{"compound": "NiPtTe2", "space_group": "R3m", "system": "at a (0001) biaxial strain of +1%", "method": "rev-vdW-DF2", "lattice constant a [Å]": 3.917, "cell length c [Å]": 19.47}
{"compound": "TaSe2", "system": "sheet", "method": "PBEsol", "lattice constant a [Å]": 3.423, "nearest-neighbor distance averaged over all atoms [Å]": 2.587, "thickness d from the bottommost to the topmost atom [Å]": 3.339, "average distance from Se to its 3 nearest neighbors [Å]": 2.587}
{"compound": "chalcopyrite GaCuS2", "system": "Hg replacing Ga (Hg_Ga), substituted fraction x = 1/8", "method": "PBEsol", "lattice constant a [Å]": 5.314, "cell length c [Å]": 10.69, "mean dopant–neighbour distance over the 4 closest atoms [Å]": 2.499, "change in average atomic volume [%]": 1.498}
{"compound": "AlIn2Sb3", "space_group": "I-4m2", "method": "PBEsol", "lattice constant a [Å]": 4.530, "cell length c [Å]": 19.15}
{"compound": "GaIn2PSb2", "space_group": "Imm2", "method": "PBE", "lattice constant a [Å]": 4.410, "b [Å]": 13.34, "cell length c [Å]": 6.250, "density [g/cm3]": 5.181, "nearest-neighbor distance averaged over all atoms [Å]": 2.600, "smallest interatomic separation [Å]": 2.530}
{"compound": "Al6PAs3Sb2", "space_group": "P1", "system": "S replacing As (S_As) (site 3 of 3), substituted fraction x = 1/6", "method": "PBE", "lattice constant a [Å]": 4.156, "b [Å]": 7.177, "cell length c [Å]": 10.88, "mean dopant–neighbour distance over the 4 closest atoms [Å]": 2.501, "change in average atomic volume [%]": -0.690}
{"compound": "AlCr4CuTe8", "space_group": "I-4m2", "system": "Br replacing Te (Br_Te) (next to 1 Al and 3 Cr), substituted fraction x = 1/16", "method": "PBE", "lattice constant a [Å]": 8.064, "cell length c [Å]": 11.38, "mean dopant–neighbour distance over the 4 closest atoms [Å]": 2.887, "change in average atomic volume [%]": 0.455}
{"compound": "V2NbTaO10", "space_group": "P4", "system": "N replacing O (N_O) (site 1 of 4), 10% N doping", "method": "PBEsol", "lattice constant a [Å]": 6.822, "cell length c [Å]": 3.987, "average distance from the dopant site to its nearest neighbor [Å]": 1.758, "change in average atomic volume [%]": 0.606}
{"compound": "InGaSe2", "space_group": "Cm", "method": "PBE+D3(BJ)", "lattice constant a [Å]": 16.45, "b [Å]": 3.899, "cell length c [Å]": 6.794, "density [g/cm3]": 5.275, "nearest-neighbor distance averaged over all atoms [Å]": 2.534, "lattice parameter β (conventional cell) [deg]": 98.24}
{"compound": "La2O2Se", "space_group": "P-3m1", "method": "PBEsol", "lattice constant a [Å]": 4.046, "cell length c [Å]": 7.093, "experimental value": "a = 4.07, c = 7.124 Å (hexagonal La2O3 type)"}
{"compound": "Heusler SnAg2Li", "system": "Pt replacing Ag (Pt_Ag), substituted fraction x = 1/16", "method": "PBE", "lattice constant a [Å]": 6.662, "mean dopant–neighbour distance over the 8 closest atoms [Å]": 2.802, "change in average atomic volume [%]": -0.980}
{"compound": "PdCo2Si6", "space_group": "P-3m1", "system": "Cu substituting for Pd, 1 in 4", "method": "r2SCAN", "lattice constant a [Å]": 3.823, "cell length c [Å]": 9.484, "mean dopant–neighbour distance over the 8 closest atoms [Å]": 2.385, "change in average atomic volume [%]": -1.316}
{"compound": "ZnMg3O4", "space_group": "Cm", "system": "Al replacing Mg (Al_Mg) (site 1 of 3), 8.33% Al doping, -1.5% biaxial strain in the (11-20) plane", "method": "PBEsol", "lattice constant a [Å]": 5.602, "b [Å]": 3.335, "cell length c [Å]": 10.03, "mean dopant–neighbour distance over the 4 closest atoms [Å]": 1.803, "change in average atomic volume [%]": 0.088}
{"compound": "SnSi4C5", "space_group": "P3m1", "system": "Sc replacing Sn (Sc_Sn), substituted fraction x = 1/4", "method": "PBEsol", "lattice constant a [Å]": 3.151, "cell length c [Å]": 13.22, "mean dopant–neighbour distance over the 4 closest atoms [Å]": 2.114, "change in average atomic volume [%]": -0.631}
{"compound": "ZnLi6O4", "space_group": "P42/nmc", "system": "Ga replacing Zn (Ga_Zn), substituted fraction x = 1/4", "method": "PBE", "lattice constant a [Å]": 6.605, "cell length c [Å]": 4.704, "mean dopant–neighbour distance over the 4 closest atoms [Å]": 1.958, "change in average atomic volume [%]": 1.643}
{"compound": "Sn2CdSeTe2", "space_group": "P3m1", "system": "P substituting for Se, 1 in 4", "method": "r2SCAN", "lattice constant a [Å]": 4.329, "cell length c [Å]": 10.60, "mean dopant–neighbour distance over the 6 closest atoms [Å]": 2.835, "change in average atomic volume [%]": -2.026}
{"compound": "Pb4S2SeTe", "space_group": "P-1", "method": "PBEsol", "lattice constant a [Å]": 4.297, "b [Å]": 7.432, "cell length c [Å]": 7.441}
{"compound": "Zr3Ni3Sb4", "space_group": "I-43d", "method": "r2SCAN", "lattice constant a [Å]": 9.094, "experimental value": "a = 9.066 Å (Guinier powder X-ray diffraction)"}
{"compound": "WHfO4", "space_group": "Cmmm", "method": "PBEsol", "lattice constant a [Å]": 6.767, "b [Å]": 6.940, "cell length c [Å]": 3.023}
{"compound": "HfC", "system": "(001) film, slab thickness of about 12 Å", "method": "PBEsol", "lattice constant a [Å]": 3.264, "nearest-neighbor distance averaged over all atoms [Å]": 2.258, "thickness d from the bottommost to the topmost atom [Å]": 9.223}
{"compound": "Ti2SrBaO6", "space_group": "P4mm", "method": "PBE", "lattice constant a [Å]": 3.968, "cell length c [Å]": 8.166}
{"compound": "TiZrBa2O6", "space_group": "Pmm2", "system": "In replacing Ti (In_Ti), substituted fraction x = 1/4", "method": "r2SCAN", "lattice constant a [Å]": 4.147, "b [Å]": 8.212, "cell length c [Å]": 4.182, "mean dopant–neighbour distance over the 5 closest atoms [Å]": 2.164, "change in average atomic volume [%]": 1.797}
{"compound": "Sn2Pb3SSe4", "space_group": "R3m", "system": "P replacing Se (P_Se) (site 1 of 4), 25% P doping", "method": "r2SCAN", "lattice constant a [Å]": 4.189, "cell length c [Å]": 52.83, "mean dopant–neighbour distance over the 6 closest atoms [Å]": 2.885, "change in average atomic volume [%]": -4.931}
{"compound": "TiW3", "space_group": "Cmmm", "method": "PBEsol", "lattice constant a [Å]": 3.151, "b [Å]": 4.475, "cell length c [Å]": 8.877, "density [g/cm3]": 15.90, "nearest-neighbor distance averaged over all atoms [Å]": 2.718, "smallest interatomic separation [Å]": 2.714}